Formula; Space group; Case; Functional; Remark; Highest zone-center phonon frequency [cm-1]; experimental value
YTiB4; P6/mmm; -; HSE06; without LO-TO splitting; 824; -
WPd2; Immm; -; EAM (force field); without LO-TO splitting; 166; -
NaCuC2; P4/mmm; (110)-plane biaxial strain: +2%, cell clamped out of plane; PBEsol; without LO-TO splitting; 1906; -
rhombohedral BaBiO3; -; (11-20)-plane biaxial strain: +2.25%, cell clamped out of plane; PBEsol; "doubtful: the cells may differ in a second way, such as a distortion that only some of them made, so their differences needn't come from the stated change; without LO-TO splitting"; 444; unstrained BaBiO3 (monoclinic distorted perovskite, C2/m): highest zone-centre phonon = 570 cm⁻¹ (Raman scattering)
GeSi5C2; Pmm2; under uniaxial strain of +2.4% in the [100] direction; PBEsol; without LO-TO splitting; 644; -
Ta2W2Ti; C2/m; -; PBEsol; without LO-TO splitting; 224; -
Cs2LaAgI6; P-3m1; -; r2SCAN+D4; without LO-TO splitting; 150; -
wurtzite GaAs; P63mc; +2.25% shear strain between [0001] and [11-20]; bond-order (force field); without LO-TO splitting; 309; GaAs (P63mc): highest zone-centre phonon = 267 cm⁻¹ (nanostructure, Raman scattering at room temperature)
WSi; P213; -; PBEsol; without LO-TO splitting; 447; -
HfTi2S6; P-31m; (0001) plane strained biaxially by -1%; vdW-DF-cx; without LO-TO splitting; 357; -
Ga2PAs; P3m1; sheared by +3.38% between the [11-20] and [1-100] axes; r2SCAN; without LO-TO splitting; 380; -
HgGaSTe; P-3m1; -; HSE06+D3(BJ); without LO-TO splitting; 369; -
ZrRuNiMg; F-43m; -; MACE-MPA-0 (machine-learned potential); without LO-TO splitting; 300; -
TaTiNbAu; P4mm; -; PET-OMat-S (machine-learned potential); without LO-TO splitting; 239; -
W2IrRh; Cmmm; -; r2SCAN; without LO-TO splitting; 222; -
rhombohedral Al4C3; R-3m; sheared by +2.25% between the [1-100] and [0001] axes; PBEsol; without LO-TO splitting; 857; unstrained Al4C3 (R-3m): highest zone-centre phonon = 864.4 cm⁻¹ (powder, Raman)
W2InGaO8; Imm2; pressurized to 4.5 GPa; MACE-MPA-0 (machine-learned potential); without LO-TO splitting; 745; -
K2GaH5; P4/mmm; -; PET-MAD-S 1.6+D3(BJ) (machine-learned potential); without LO-TO splitting; 1404; -
Yb2ScInO; P4/mmm; -; PBEsol; without LO-TO splitting; 358; -
MoNi; Pmma; -; PBEsol; without LO-TO splitting; 258; -
HfTiAl2; P4/mmm; -; optB88-vdW; without LO-TO splitting; 295; -
Sr4SbPBr2; I-4m2; -; r2SCAN; without LO-TO splitting; 255; -
KLiSO4; F-43m; -; vdW-DF2; without LO-TO splitting; 1020; -
Co2HfSi2; I4/mmm; -; PET-OMAD-S (machine-learned potential); without LO-TO splitting; 528; -